First-principles data

AlNbTi (Imma, orthorhombic), at the lattice parameters of NbVAl
functional: r2SCAN+rVV10
density of states N(E) averaged over approximately E<sub>F</sub> ± 0.2 eV: 0.856 states/eV per atom

ordered Mg<sub>0.5</sub>Hg<sub>0.5</sub>GeTe<sub>2</sub> (P2/m, monoclinic), at the lattice parameters of MgSn<sub>2</sub>HgTe<sub>4</sub>
functional: PET-OMat-S (machine-learned potential)
lowest ω<sub>opt</sub>(Γ) (< 0 if imaginary): -66.58 cm^-1

LaSn<sub>2</sub>Zn (P4/nmm, tetragonal)
functional: SevenNet-0 (machine-learned potential)
cell volume per atom: 26 Å³ per atom

Cl<sub>4</sub>CsIn<sub>2</sub>Tl (P2/m, monoclinic)
functional: DFT-r2SCAN
cell volume per atom: 35 Å³ per atom

GaIr<sub>2</sub>Sc (Fm-3m, cubic), (110) biaxial strain, ε = -2%
functional: DFT-PBEsol
lowest ω<sub>opt</sub>(Γ) (< 0 if imaginary): 155.3 cm^-1

Mg3PCl3 (Pm-3m)
functional: DFT-PBEsol
bulk modulus B: 56 GPa

CdPbSn<sub>2</sub>Te<sub>4</sub> (P2/m, monoclinic), uniaxial strain ε = -1.6% along [001]
functional: DFT-r2SCAN
E<sub>strain</sub>: 1.243 meV per atom
uniaxial stress (tension positive): -0.771 GPa

AlCoLa (C2/m, monoclinic)
functional: PBEsol+DMFT
largest screened d-shell local moment in the paramagnetic phase: 0.157 μB
maximum short-time (τ = 0) d-shell moment: 1.403 μB
quasiparticle mass enhancement: 1.240

HfO<sub>4</sub>Sr<sub>2</sub> (Pbam, orthorhombic), (001) biaxial strain, ε = -3%
functional: N12-SX
computed minimum vertical band gap: 5.214 eV

AlCa<sub>2</sub>F<sub>8</sub> (C2/m, monoclinic), under +4.5% shear between [100] and [010]
functional: DFT-PBEsol
remark: without LO-TO splitting
maximum zone-center phonon frequency (no LO-TO splitting): 604 cm^-1

Ge<sub>2</sub>MgO<sub>5</sub> (Cmcm, orthorhombic)
functional: DFT-r2SCAN
average high-frequency dielectric constant: 3.521
n<sub>avg</sub> (long-wavelength limit, mean over directions): 1.877

AgCaLaMg (F-43m, cubic)
functional: WC
remark: doubtful: it includes the strain energy of another functional's geometry
formation energy: -0.2 eV/atom

Ca₃AsIBr₂ (P4/mmm, tetragonal)
functional: DFT-HSE06
computed minimum vertical band gap: 2.245 eV

Ca4PAsBr2 (P2/m)
functional: DFT (LDA)
average high-frequency dielectric constant: 6.080
n<sub>avg</sub> (long-wavelength limit, mean over directions): 2.466

CdPb<sub>4</sub>STe<sub>4</sub> (R-3m, rhombohedral), (0001) biaxial strain, ε = -1.6%
functional: PET-OMAD-S (machine-learned potential)
cell volume per atom: 30 Å³ per atom

Al<sub>3</sub>GaN<sub>5</sub>Y (Imm2, orthorhombic), (100) biaxial strain, ε = +0.5%
functional: DFT-r2SCAN
lowest ω<sub>opt</sub>(Γ) (< 0 if imaginary): 88.29 cm^-1
average high-frequency dielectric constant: 5.178
n<sub>avg</sub> (long-wavelength limit, mean over directions): 2.276

Al<sub>2</sub>LaSi<sub>2</sub> (I4/mmm, tetragonal)
functional: vdW-DF3-opt2
formation energy: -0.4 eV/atom

BaBr<sub>6</sub>Ca<sub>2</sub> (P-31m, trigonal), uniaxial strain ε = -1.2% along [0001]
functional: PET-OMat-S (machine-learned potential)
E<sub>strain</sub>: 0.206 meV per atom
uniaxial stress (tension positive): -0.153 GPa

AlGaNiRu (Pmmm, orthorhombic)
functional: BEEF-vdW
remark: without LO-TO splitting
maximum zone-center phonon frequency (no LO-TO splitting): 354 cm^-1

Ga<sub>2</sub>NbRh<sub>3</sub> (P4/mmm, tetragonal)
functional: WC
remark: doubtful: it includes the strain energy of another functional's geometry
formation energy: -0.7 eV/atom

BiCdSbSr<sub>2</sub> (Cmc2<sub>1</sub>, orthorhombic)
functional: PET-OMat-S (machine-learned potential)
formation energy: -0.8 eV/atom

rutile O<sub>2</sub>V
functional: DFT-r2SCAN
cell volume per atom: 10 Å³ per atom
observed: volume 9.77 Å³/atom (diffraction)

InSb2O4Br (P4/mmm)
functional: MACE-MPA-0 (machine-learned potential)
lowest ω<sub>opt</sub>(Γ) (< 0 if imaginary): 47.61 cm^-1

Sc3HfAl2C2 (P3m1)
functional: mBEEF
cell volume per atom: 17 Å³ per atom